{"compound": "ZrMo₃Si₈", "space_group": "C222", "method": "DFT (PBEsol)", "volume [Å³/atom]": 14}
{"compound": "Cs₂AgInCl₆ double perovskite", "method": "mBJ", "mean electron mass [m_e]": 0.40}
{"compound": "RuNiCuAl", "space_group": "P4mm", "system": "+1% uniaxial strain along [001]", "method": "DFT (PBEsol)", "density of states within about 0.2 eV of the Fermi level [states/eV per atom]": 0.977, "mean Fermi velocity [10⁵ m/s]": 2.617, "energy relative to the unstrained cell [meV/atom]": 0.378}
{"compound": "CdFe₂F₈", "space_group": "I422", "method": "PBE+U", "lattice constant a [Å]": 5.182, "lattice constant c [Å]": 10.86}
{"compound": "Al₂ScLuO₆", "space_group": "P3m1", "method": "DFT (PBE)", "volume [Å³/atom]": 12}
{"compound": "Ta₇W", "space_group": "Im3̄m", "system": "+1.5% biaxial strain in the (001) plane", "method": "DFT (PBE)", "density of states within about 0.2 eV of the Fermi level [states/eV per atom]": 1.236, "energy relative to the unstrained cell [meV/atom]": 5.501, "mean in-plane stress, positive in tension [GPa]": 3.535}
{"compound": "Ta₂Nb₂CN₃", "space_group": "P4/mmm", "system": "at 6 GPa", "method": "DFT (PBEsol)", "calculated band gap [eV]": 0.0}
{"compound": "ordered Mg₀.₇₅Zn₀.₂₅O", "space_group": "Pm3̄m", "system": "+0.8% biaxial strain in the (001) plane", "method": "DFT (PBE)", "density [g/cm³]": 4.265, "mean distance to the nearest neighbour [Å]": 2.123, "shortest distance from O to its first shell of neighbours [Å]": 2.123, "longest distance from O to its first shell of neighbours [Å]": 2.153, "strain normal to the (001) plane [%]": -0.627}
{"compound": "In3P2As", "space_group": "P3m1", "method": "GFN1-xTB (tight binding)", "bulk modulus [GPa]": 62}
{"compound": "beta-Si₃N₄", "space_group": "P6₃/m", "method": "DFT-LDA", "energy of formation [eV/atom]": -1.5, "measured": "formation enthalpy -828 kJ/mol, or -1.226 eV/atom (powder, 298.15 K, fluorine combustion calorimetry)"}
{"compound": "CsRbTiBr₃I₃", "space_group": "C2", "method": "DFT (PBE)", "volume [Å³/atom]": 40}
{"compound": "MoSTe", "space_group": "R3m", "method": "PBE+D3(BJ)", "density [g/cm³]": 7.027, "mean distance to the nearest neighbour [Å]": 2.515, "lattice constant a [Å]": 3.324, "lattice constant c [Å]": 18.94, "mean distance from the Mo site to its 3 nearest neighbours [Å]": 2.416}
{"compound": "MgCuZnO₃", "space_group": "P3m1", "method": "MACE-MPA-0 (machine-learned potential)", "elastic constant C44 [GPa]": 25.49}
{"compound": "PbSi₃C₂Ge₂", "space_group": "P3m1", "method": "GFN1-xTB (tight binding)", "volume [Å³/atom]": 17}
{"compound": "RuTaCN", "space_group": "P6₃mc", "method": "DFT (PBEsol)", "volume [Å³/atom]": 11}
{"compound": "Zr₄C₃N", "space_group": "Pm3̄m", "method": "PET-OMAD-S (machine-learned potential)", "bulk modulus [GPa]": 221}
{"compound": "SiTiN₂", "space_group": "R3̄m", "method": "SevenNet-l3i5 (machine-learned potential)", "lowest optical phonon at the zone centre (negative if imaginary) [cm⁻¹]": 235.3}
{"compound": "MoSSe", "system": "sheet, -2% biaxial strain in its plane", "method": "PET-OMAD-S (machine-learned potential)", "energy relative to the unstrained cell [meV/atom]": 11.74, "mean in-plane stress, positive in tension [N/m]": -3.336}
{"compound": "Mg₂SnGeN₄", "space_group": "Pc", "method": "DFT (PBEsol)", "shortest distance from Mg to its first shell of neighbours [Å]": 2.054, "longest distance from Mg to its first shell of neighbours [Å]": 2.118}
{"compound": "B1 YN", "method": "DFT (PBEsol)", "longitudinal speed of sound in a polycrystal [km/s]": 7.573, "transverse speed of sound in a polycrystal [km/s]": 4.641, "elastic Debye temperature [K]": 628.4}
{"compound": "ordered ZnSe₀.₅Te₀.₅", "space_group": "P3m1", "system": "+3% shear strain between [11-20] and [1-100]", "method": "Stillinger-Weber (force field)", "lowest optical phonon at the zone centre (negative if imaginary) [cm⁻¹]": 75.52}
{"compound": "InAlO₃", "space_group": "R32", "system": "+2% biaxial strain in the (10-10) plane, other dimensions held", "method": "rSCAN", "calculated band gap [eV]": 2.9}
{"compound": "TiSiO₄", "space_group": "Cmmm", "system": "+1% biaxial strain in the (010) plane", "method": "MS2", "calculated band gap [eV]": 1.5}
{"compound": "ordered Al₀.₂₅In₀.₇₅P", "space_group": "P4̄3m", "system": "-1% uniaxial strain along [110]", "method": "optB88-vdW", "mean electron mass [m_e]": 0.10}